First-principles data

| Crystal | Space group | Case | expt. | Method | Remark | Result |
|---|---|---|---|---|---|---|
| SnSi2 | P2/m, #10 | - | - | HSEsol | - | calculated min. direct gap 0.426 eV |
| In4NP3 | R3m, #160 | +3% equibiaxial strain in (0001), other strain components zero | - | PET-OMAD-S (machine-learned potential) | without LO-TO splitting | maximum zone-center phonon frequency (no LO-TO splitting) 486 cm-1 |
| Sn7Se2Te5 | C2/m | +1.5% shear strain between [100] and [010] | - | GGA-PBEsol | without LO-TO splitting | maximum zone-center phonon frequency (no LO-TO splitting) 132 cm-1 |
| Na2YBiO4 | P2/m | at 7.5 GPa | - | GGA-PBEsol | without LO-TO splitting | maximum zone-center phonon frequency (no LO-TO splitting) 498 cm-1 |
| InAl3As4 | Pmm2 | - | - | PET-OMAD-S+D3(BJ) (machine-learned potential) | - | average lattice thermal conductivity at 300 K 15.96 W/mK; average lattice thermal conductivity of the isotopically pure crystal at 300 K 15.97 W/mK |
| Y2PtPd | Fm-3m, #225 | - | - | GGA-PBEsol | - | θ_D from elastic constants 242.7 K |
| MgY2Rh2 | Immm, #71 | under 6 GPa | - | r²SCAN | - | average DOS within approximately ±0.2 eV of the Fermi level 0.488 states/eV per atom |
| YGa3N4 | I-42m, #121 | - | - | r2SCAN+D3(BJ) | - | lowest zone-center optical phonon frequency (negative if imaginary) 177.7 cm-1; mean electronic dielectric constant ε_∞ 6.035; long-wavelength refractive index n_∞ averaged over polarisation directions 2.457; extraordinary minus ordinary refractive index -0.006 |
| VWAgPt | Pmmm | - | - | PET-OMat-S (machine-learned potential) | - | E_f 0.16 eV atom⁻¹ |
| ordered MgBe2S1.5Se1.5 | P3m1, #156 | - | - | GGA-PBEsol | - | directionally averaged hole effective mass (harmonic mean) 0.537 m_e; Hill shear modulus 31.38 GPa; Young's modulus (Voigt–Reuss–Hill average) 82.07 GPa; single-crystal elastic constant C11 119.2 GPa; single-crystal elastic constant C12 45.87 GPa |
| FeIr7 | Fm-3m, #225 | - | - | SCAN | not the ground state | magnetic moment per atom 0.54 Bohr magnetons per atom |
| 3C-SiC | F-43m, #216 | - | volume 10.35 Å³/atom (diffraction) | GAM | - | atomic volume 10.2 A^3/atom |